Calculated properties

SiSe₂ [P-3m1] by rVV10 => bulk modulus 40 GPa
3R-NbS₂ by HSE06+D3(BJ) => bulk modulus 65 GPa [experimental value: bulk modulus = 57 GPa (3-layer polytype, powder X-ray diffraction in a diamond anvil cell to 14 GPa)]
Mn₂La [Fd-3m] by HISS (remark: not the ground state; doubtful) => bulk modulus 41 GPa
NbMn8Fe3 [P3m1] by r2SCAN meta-GGA (remark: doubtful: it relaxed to a cell whose proportions differ from the given one's by over 8%) => bulk modulus 76 GPa
YSe [F-43m] by DFT-LDA => bulk modulus 60 GPa [experimental value: YSe (Fm-3m): bulk modulus = 82 GPa (powder, high-pressure energy-dispersive XRD)]
AlAg₂Ti [P4/mmm] by r2SCAN meta-GGA => bulk modulus 115 GPa
Hg₅CdS₅Se [P3m1] by DFT (PBEsol) => bulk modulus 58 GPa
Cu₂AgSbSe₄ [I-42m] by DFT (PBEsol) => bulk modulus 64 GPa
ordered Cd₀.₆Hg₀.₄S [Imm2] by DFT (PBEsol) => bulk modulus 61 GPa
Zn₅Hg₂Se₂Te₅ [R3m] by PET-OMat-S (machine-learned potential) => bulk modulus 41 GPa
TaNi₂YO₆ [R3], same cell size and shape as ScNi₂TaO₆ by HSE06 hybrid DFT => bulk modulus 210 GPa
Cu2HfS2Se [C2/m] by PET-OMAD-S (machine-learned potential) => bulk modulus 49 GPa
AlRbS₂ [C2/c] by PET-OMat-S+D3(BJ) (machine-learned potential) => bulk modulus 20 GPa
Li2V2SeTe3 [P3m1], at 4 GPa by CHGNet 0.3.0 (machine-learned potential) => bulk modulus 37 GPa
CoNi7Si2Ge2 [Pm] by PET-OMat-S (machine-learned potential) => bulk modulus 183 GPa
YbKS₂ [P6₃/mmc] by HSE06 hybrid DFT => bulk modulus 48 GPa
TiAl3-type Pd₃Ta by DFT (PBEsol) => bulk modulus 240 GPa
Pb2MgSn3S6 [C2/m] by PET-MAD-S 1.6 (machine-learned potential) => bulk modulus 36 GPa
PtAgRu6 [P2/m], on the lattice of CoAgRu6 by MACE-MPA-0 (machine-learned potential) => bulk modulus 314 GPa
WCr₆Si [Pm-3] by r2SCAN meta-GGA => bulk modulus 265 GPa
V2CoAuNi8 [P-4m2] by MACE-MPA-0 (machine-learned potential) => bulk modulus 212 GPa
HgPb₃SSe₃ [Cm] by r2SCAN meta-GGA => bulk modulus 28 GPa
Al₃Co₄Ge [Pmmm] by PET-OMat-S (machine-learned potential) => bulk modulus 170 GPa
MgRuBa₂N [P4/mmm] by r2SCAN meta-GGA => bulk modulus 52 GPa
ScGaMgSe₂STe [P1] by PET-MAD-S 1.6 (machine-learned potential) => bulk modulus 32 GPa
FeHfSi [P4/nmm] by GAM (remark: doubtful: it relaxed to a cell whose proportions differ from the given one's by over 8%) => bulk modulus 205 GPa
CuAuRb₂Se₂ [C2/m] by r2SCAN meta-GGA => bulk modulus 17 GPa
CaSrTeO₅ [Cm] by SevenNet-l3i5 (machine-learned potential) => bulk modulus 85 GPa
rock-salt YS [Fm-3m] by DFT (PBEsol) => bulk modulus 104 GPa [experimental value: bulk modulus = 96.95 GPa]
ordered Mg₀.₅Cd₀.₅S₀.₂₅Se₀.₇₅ [P3m1] by HSE06 hybrid DFT => bulk modulus 52 GPa
1T-VS₂ [P-3m1] by DFT-LDA => bulk modulus 67 GPa
MgAs₂O₆ [P-31m] by r2SCAN meta-GGA => bulk modulus 156 GPa